DFT results

With MACE-MPA-0 (machine-learned potential), we obtain for trigonal Sr3TiAl2O9 (P-3m1, No. 164) (-0.5% biaxial strain in the (0001) plane) (remark: without LO-TO splitting) a highest Γ-point phonon frequency of 681 cm^-1.
Calculations on orthorhombic YNi3Si2 (Cmmm, No. 65) with GGA-PBEsol (remark: without LO-TO splitting) yield a highest Γ-point phonon frequency of 472 cm^-1.
Calculations on beta-divanadium pentoxide (P2_1/m, No. 11) (+1.2% uniaxial strain along [100]) with HSE06+D3(BJ) (remark: without LO-TO splitting) yield a highest Γ-point phonon frequency of 1160 cm^-1. In experiments on unstrained V2O5 (P21/m), the highest zone-centre phonon is 1017 cm⁻¹ (powder, Raman spectroscopy).
Calculations on orthorhombic Y4Se3SCl4 (Fmm2, No. 42) (+0.75% shear strain between [100] and [001]) with HSE06+D3(BJ) (remark: without LO-TO splitting) yield a highest Γ-point phonon frequency of 291 cm^-1.
Calculations on tetragonal SrGa2B2N (I4/mmm, No. 139) (at 5 GPa) with PET-OMat-S (machine-learned potential) (remark: without LO-TO splitting) yield a highest Γ-point phonon frequency of 1324 cm^-1.
Calculations on rhombohedral GaAl3Sb4 (R3m, No. 160) with r²SCAN (remark: without LO-TO splitting) yield a highest Γ-point phonon frequency of 329 cm^-1.
Calculations on tetragonal Na2CuAsS4 (I-42m, No. 121) with GGA-PBEsol (remark: without LO-TO splitting) yield a highest Γ-point phonon frequency of 373 cm^-1.
Calculations on trigonal Ga2Al2P3As (P3m1, No. 156) with DFT-LDA (remark: without LO-TO splitting) yield a highest Γ-point phonon frequency of 446 cm^-1.
Calculations on tetragonal CrFe2Pd2 (I4/mmm, No. 139) (at 1.5 GPa) with GGA-PBEsol (remark: doubtful; without LO-TO splitting) yield a highest Γ-point phonon frequency of 252 cm^-1.
With MACE-MPA-0 (machine-learned potential), we obtain for tetragonal SrNi2Si2N (I4/mmm, No. 139) (+2% uniaxial strain along [100]) (remark: without LO-TO splitting) a highest Γ-point phonon frequency of 707 cm^-1.
Calculations on ilmenite-type magnesium titanium trioxide (-4.5% uniaxial strain along [0001]) with r²SCAN (remark: without LO-TO splitting) yield a highest Γ-point phonon frequency of 724 cm^-1. As measured, unstrained MgTiO3 (R-3) has a highest zone-centre phonon of 714 cm⁻¹ (powder, 293 K, Raman spectroscopy).
With PET-MAD-S 1.6+D3(BJ) (machine-learned potential), we obtain for orthorhombic BTeF (Amm2, No. 38) (remark: without LO-TO splitting) a highest Γ-point phonon frequency of 1320 cm^-1.
With PET-MAD-S 1.6 (machine-learned potential), we obtain for orthorhombic Ag2HgGeSe2Te2 (Fmm2, No. 42) (-1.5% uniaxial strain along [100]) (remark: without LO-TO splitting) a highest Γ-point phonon frequency of 236 cm^-1.
With GGA-PBEsol, we obtain for monoclinic Sc3HfZr2P6 (C2/m, No. 12) (remark: without LO-TO splitting) a highest Γ-point phonon frequency of 357 cm^-1.
With r²SCAN, we obtain for hexagonal lithium iodate (P6_3, No. 173) (remark: without LO-TO splitting) a highest Γ-point phonon frequency of 816 cm^-1. Experimentally, it has a highest zone-centre phonon of 848 cm⁻¹ (single crystal, E1 polar mode, Raman).
Calculations on trigonal In4P2AsSb (P3m1, No. 156) with PET-OMAD-S (machine-learned potential) (remark: without LO-TO splitting) yield a highest Γ-point phonon frequency of 309 cm^-1.
With PET-OMAD-S (machine-learned potential), we obtain for orthorhombic nickel monogermanide (+1% uniaxial strain along [001]) (remark: without LO-TO splitting) a highest Γ-point phonon frequency of 276 cm^-1.
With r²SCAN, we obtain for tetragonal Pt4NiPd3Si4 (I-42m, No. 121) (remark: without LO-TO splitting) a highest Γ-point phonon frequency of 462 cm^-1.
Calculations on rhombohedral YGaH6 (R-3m, No. 166) with HISS (remark: without LO-TO splitting) yield a highest Γ-point phonon frequency of 1740 cm^-1.
Calculations on triclinic Na2AsPS4 (P1, No. 1) (+2% uniaxial strain along [001]) with GGA-PBEsol (remark: without LO-TO splitting) yield a highest Γ-point phonon frequency of 500 cm^-1.
With r²SCAN, we obtain for orthorhombic Cs2AgAs (Cmcm, No. 63) (remark: without LO-TO splitting) a highest Γ-point phonon frequency of 213 cm^-1.
Calculations on anti-CdI2-type dititanium monoxide with BEEF-vdW (remark: without LO-TO splitting) yield a highest Γ-point phonon frequency of 473 cm^-1.
With GGA-PBEsol, we obtain for hcp elemental lead (started as C2/m) (remark: without LO-TO splitting) a highest Γ-point phonon frequency of 73 cm^-1.
With GGA-PBEsol, we obtain for cubic HfAuCu4 (F-43m, No. 216) (at 2 GPa) (remark: without LO-TO splitting) a highest Γ-point phonon frequency of 354 cm^-1.
With DFT-LDA, we obtain for cubic SrCaAuAs (F-43m, No. 216) (remark: without LO-TO splitting) a highest Γ-point phonon frequency of 166 cm^-1.
With PET-MAD-S 1.6 (machine-learned potential), we obtain for tetragonal Ba2SrSc (P4mm, No. 99) (remark: without LO-TO splitting) a highest Γ-point phonon frequency of 145 cm^-1.
With PET-OMAD-S+D3(BJ) (machine-learned potential), we obtain for W3MoS4Te4 (P3m1) (-1% biaxial strain in the (0001) plane) (remark: without LO-TO splitting) a highest Γ-point phonon frequency of 422 cm^-1.
Calculations on TaVMoRu (P4mm) (+1.5% biaxial strain in the (100) plane) with GGA-PBEsol (remark: without LO-TO splitting) yield a highest Γ-point phonon frequency of 293 cm^-1.
With r²SCAN, we obtain for tetragonal HfW5Ga2 (P-4m2, No. 115) (remark: without LO-TO splitting) a highest Γ-point phonon frequency of 268 cm^-1.
Calculations on hexagonal ZrW2C (P6_3/mmc, No. 194) with HSE (remark: without LO-TO splitting) yield a highest Γ-point phonon frequency of 680 cm^-1.
Calculations on cubic NiCu (Pm-3m, No. 221) with HSE (remark: without LO-TO splitting) yield a highest Γ-point phonon frequency of 261 cm^-1.
Calculations on monoclinic Sc2Ti4C3 (C2/m, No. 12) (on the lattice of Zr4Sc2C3) with HSE (remark: without LO-TO splitting) yield a highest Γ-point phonon frequency of 540 cm^-1.